First-principles data

## Ge3Si3N8 (R3)
DFT (PBEsol) results
volume: 10.5 Å³/atom

## rock-salt GeTe (Fm-3m), at 4 GPa
MACE-MPA-0 (machine-learned potential) results
volume: 25.3 Å³/atom
experiment: GeTe (Fm-3m) at ambient pressure: volume = 27.16 Å³/atom (diffraction)

## LiPdIn2 (Fm-3m)
vdW-DF results
volume: 19.9 Å³/atom

## Fe4Ta2O9 (P-3c1)
DFT (PBE) results
volume: 11.2 Å³/atom

## ZrTi3Si2Ge2 (Pm), at 16 GPa
CHGNet 0.3.0 (machine-learned potential) results
volume: 14.7 Å³/atom

## B2 RuAl (Pm-3m)
DFT (PBEsol) results
volume: 13.2 Å³/atom
experiment: volume = 13.39 Å³/atom (diffraction)

## h-BN, +1.6% uniaxial strain along [11-20]
GFN1-xTB (tight binding) results
volume: 9.3 Å³/atom
experiment: unstrained BN (P63/mmc): volume = 9.04 Å³/atom (diffraction)

## alpha-NaOH (Cmcm), -1.5% uniaxial strain along [010]
DFT (PBE) results
volume: 11.1 Å³/atom
experiment: unstrained NaOH (P21/m): volume = 10.98 Å³/atom (diffraction)

## SeO2 (P4_12_12)
DFT (PBE) results
volume: 16.2 Å³/atom
experiment: SeO2 (P42/mbc): volume = 14.58 Å³/atom (139 K, diffraction)

## AgZn2OH3 (P4/mmm)
MACE-MPA-0 (machine-learned potential) results
volume: 11.7 Å³/atom

## TaNbC2 (P-3m1)
DFT (PBEsol) results
volume: 11.6 Å³/atom

## Al3AgSn (Cm), at 5 GPa
SevenNet-l3i5 (machine-learned potential) results
remark: doubtful
volume: 18.1 Å³/atom

## Al2AsSb (R3m), -0.75% biaxial strain in the (0001) plane
MACE-MPA-0 (machine-learned potential) results
volume: 26.1 Å³/atom

## GaAlSb2 (P-4m2)
SevenNet-0+D3(BJ) (machine-learned potential) results
volume: 29.0 Å³/atom

## C54 TiSi2 (Fddd), -0.8% biaxial strain in the (010) plane
PET-MAD-S 1.6 (machine-learned potential) results
volume: 13.7 Å³/atom
experiment: unstrained TiSi2 (Fddd): volume = 14.14 Å³/atom (diffraction)

## HfTiO2 (P-6)
SevenNet-l3i5 (machine-learned potential) results
volume: 11.2 Å³/atom

## Ge3SiO8 (P2/m)
SevenNet-l3i5 (machine-learned potential) results
volume: 9.3 Å³/atom

## Mg2WGeO6 (R3)
PET-OMat-S (machine-learned potential) results
volume: 11.6 Å³/atom

## ZnSiPAs (R3m), -2% biaxial strain in the (0001) plane
DFT (PBE) results
volume: 20.4 Å³/atom

## Pb2HfZrO6 (P4/mmm), at 5 GPa
DFT (r2SCAN) results
volume: 13.7 Å³/atom

## high-temperature clinoenstatite (MgSiO3) (C2/c)
PBE+D3(BJ) results
volume: 10.8 Å³/atom
experiment: MgSiO3 (Pbca): volume = 10.40 Å³/atom (diffraction)

## cubic TiC
DFT (r2SCAN) results
volume: 10.2 Å³/atom
experiment: volume = 10.13 Å³/atom (diffraction)

## La2ScAlO6 (R-3), +1.6% biaxial strain in the (0001) plane
DFT (PBE) results
volume: 12.6 Å³/atom

## β-cristobalite SiO2 (Fd-3m), at 1.5 GPa
BKS (force field) results
volume: 16.8 Å³/atom
experiment: SiO2 (Fd-3m) at ambient pressure: volume = 15.04 Å³/atom (diffraction)

## TiTaRu2Si4 (P2/m)
PET-OMat-S (machine-learned potential) results
volume: 14.6 Å³/atom

## C11b Cr2Al (I4/mmm), +2% uniaxial strain along [110]
DFT (PBE) results
volume: 12.7 Å³/atom

## Os9Fe3B5 (Amm2)
DFT (PBE) results
volume: 11.7 Å³/atom

## MoNbRu2 (I4/mmm)
DFT (PBE) results
volume: 15.4 Å³/atom

## orthorhombic NiGe
PET-OMat-S (machine-learned potential) results
volume: 13.6 Å³/atom
experiment: volume = 13.40 Å³/atom (diffraction)

## Mn6AgZnN2 (P4/mmm), +1.6% uniaxial strain along [100]
DFT (PBEsol) results
volume: 11.0 Å³/atom

## rock-salt CeTe, +0.75% biaxial strain in the (001) plane
DFT (PBEsol) results
volume: 30.7 Å³/atom
experiment: unstrained CeTe (Fm-3m): volume = 31.95 Å³/atom (diffraction)

## Sc2YAl2N5 (R-3m)
DFT (LDA) results
volume: 10.4 Å³/atom